Computed values

Measurements on PbZr0.5Ti0.5O3 (alloy, P4mm) find a refractive index of 2.54 (film, ellipsometry at 633 nm). Measurements on PbZr0.5Ti0.5O3 (perovskite, P4mm) find an electronic permittivity of 5.64 (film, spectroscopic ellipsometry). Calculations on Pb2ZrTiO6 (space group I4mm) with DFT-PBEsol yield a lowest optical-branch frequency at the BZ center (negative for an imaginary mode) of -25.37 cm⁻¹, a mean clamped-ion dielectric constant of 6.875, a static refractive index n(0) averaged over directions of 2.622 and a signed birefringence (n_ε − n_ω) of -0.061.
Calculations on SnZnSi2O6 (space group C2/c) (under biaxial strain of +2.25% in the (100) plane) with PBEsol+D3(BJ) yield a calculated direct band gap of 3.235 eV.